DFT results

Crystal & Space group & Case & expt. & Functional & Remark & Result \\
\hline
LiBaB$_9$O$_{15}$ & R-3c & - & volume = 11.43 Å³/atom (diffraction) & vdW-DF2 & - & mean atomic volume 12.0 Å³ per atom \\
HgF2 & Fm-3m & - & formation enthalpy = -421 kJ/mol (cubic) & optB86b-vdW & - & E$_f$ -1.48 eV/atom \\
CsSCN & Pnma & - & formation enthalpy = -50 kcal/mol (298 K, thiocyanate) & revPBE+D3 & - & E$_f$ -0.48 eV/atom \\
perovskite YTiO$_3$ & - & - & volume = 11.55 Å³/atom (293 K, diffraction) & revPBE+D3 & - & mean atomic volume 11.4 Å³ per atom \\
BaV$_2$O$_6$·H$_2$O & P2$_1$2$_1$2$_1$ & - & - & HSE06 & - & E$_f$ -2.31 eV/atom \\
NaLuS2 & R-3m & - & - & vdW-DF3-opt2 & - & theoretical band gap E$_g$ 2.15 eV \\
CoSb$_3$ & Im-3 & - & a = 9.035 Å (skutterudite, 300 K, powder XRD Rietveld) & HSE06 & - & lattice parameter along the a axis 9.006 Å \\
corundum-type V$_2$O$_3$ & R-3c & - & longitudinal speed of sound = 7.517 km/s (α-Al2O3 type (trigonal), single crystal, 273 K, Hill average, ultrasonic pulse), transverse speed of sound = 4.058 km/s (α-Al2O3 type (trigonal), single crystal, 273 K, Hill average, ultrasonic pulse), Debye temperature = 621.3 K (α-Al2O3 type (trigonal), single crystal, 273 K, from elastic constants, from Hill average moduli, ultrasonic pulse) & BEEF-vdW & - & speed of sound for longitudinal waves 8.04 km s⁻¹; transverse sound velocity v$_t$ 4.33 km s⁻¹; Debye characteristic temperature 662 K \\
rutile TiO2 & P42/mnm & - & formation enthalpy = -225 kcal/mol, or -3.252 eV/atom (rutile, 298 K) & r²SCAN+D3 & - & E$_f$ -3.33 eV/atom \\
NiAs-type PtSn & - & - & volume = 19.78 Å³/atom (diffraction) & optB86b-vdW & - & mean atomic volume 20.4 Å³ per atom \\
rocksalt EuSe & - & - & band gap = 1.8 eV (NaCl structure, 4f7 to 4f6(5d6s) gap) & r²SCAN+rVV10 & - & theoretical band gap E$_g$ 0.00 eV \\
Cd4P2I3 & Pbca & - & volume = 28.83 Å³/atom (diffraction) & PBEsol & - & mean atomic volume 28.3 Å³ per atom \\
monoclinic CuO & - & - & volume = 10.11 Å³/atom (diffraction) & revPBE+D3 & - & mean atomic volume 10.9 Å³ per atom \\
rock-salt YN & Fm-3m & - & band gap = 1.5 eV & r²SCANh & - & theoretical band gap E$_g$ 1.14 eV \\
C15 HoRh$_2$ & - & - & a = 7.426 Å (C15 Cu2Mg type) & PBEsol & - & lattice parameter along the a axis 7.413 Å \\
C15 ScAl2 & Fd-3m & on the r2SCAN structure & formation enthalpy = -141.6 kJ/mol, or -0.4892 eV/atom (reaction calorimetry) & RPA & - & E$_f$ -0.50 eV/atom \\
KYbSiS$_4$ & P2$_1$ & - & a = 6.316, b = 6.557, c = 8.571 Å (single crystal, 298 K, single-crystal X-ray diffraction, on the paper's own axes) & AM05 & - & lattice parameter along the a axis 6.394 Å; unit-cell edge length b 6.502 Å; lattice parameter c 8.688 Å; crystallographic angle β 107.39 deg \\
MAX-phase Ti$_2$GaN & - & - & - & PBE0 & - & mean atomic volume 12.7 Å³ per atom \\
K$_2$Te & Fm-3m & geometry from r2SCAN plus rVV10 nonlocal correlation & - & DD-RSH-CAM with spin-orbit coupling & - & theoretical band gap E$_g$ 4.00 eV \\
triclinic CuWO$_4$ & - & - & - & PBE+U & - & second-order elastic constant C$_{33}$ 154 GPa; second-order elastic constant C$_{44}$ 66.0 GPa; second-order elastic constant C$_{66}$ 62.7 GPa \\
scheelite-type BaMoO4 & I41/a & - & - & AM05 & - & second-order elastic constant C$_{33}$ 78.8 GPa; second-order elastic constant C$_{44}$ 25.6 GPa; second-order elastic constant C$_{66}$ 29.7 GPa \\
Pb$_2$O$_3$ & P2$_1$/c & - & - & SCAN & - & lattice parameter along the a axis 7.587 Å; unit-cell edge length b 5.667 Å; lattice parameter c 7.856 Å; crystallographic angle β 113.10 deg \\
matlockite-type BaClF & - & - & bulk modulus = 44 GPa (single crystal, 298 K, ultrasonic pulse echo and Brillouin scattering) & revPBE & - & incompressibility 35 GPa \\
chalcopyrite CuInSe$_2$ & I-42d & - & volume = 24.26 Å³/atom (diffraction) & HSE06+D3 & - & mean atomic volume 23.8 Å³ per atom \\
Na$_2$Ga$_2$GeS$_6$ & Fdd2 & - & band gap = 3.29 eV (orthorhombic) & HSE06+D3 & - & theoretical direct band gap 4.01 eV \\
BaLa$_2$ZnO$_5$ & I4/mcm & - & - & BLYP & of the electrons alone, at long wavelengths & refractive index 2.15; birefringence 0.0220 \\
CaZn2 & Imma & - & - & r²SCAN & - & second-order elastic constant C$_{33}$ 73.6 GPa; second-order elastic constant C$_{44}$ 24.2 GPa; second-order elastic constant C$_{66}$ 18.0 GPa \\
D88 Zr$_5$Si$_3$ & - & - & formation enthalpy = -613 kJ/mol & LDA & - & E$_f$ -0.88 eV/atom \\
alpha-Zn3P2 & P42/nmc & on the r2SCAN structure & band gap = 1.5 eV (300 K, direct) & DD-RSH-CAM with spin-orbit coupling & - & theoretical direct band gap 1.37 eV \\
mixed-valence perovskite CsAuI$_3$ & - & - & volume = 41.49 Å³/atom (297 K, diffraction) & HSE06 & - & mean atomic volume 44.7 Å³ per atom \\
pyrochlore La2Hf2O7 & Fd-3m & - & a = 10.792 Å (polycrystal, 295 K, synchrotron X-ray diffraction) & B3LYP & - & lattice parameter along the a axis 10.861 Å \\
LuAg$_2$ & I4/mmm & - & - & r²SCAN+D3 & - & mean atomic volume 19.6 Å³ per atom \\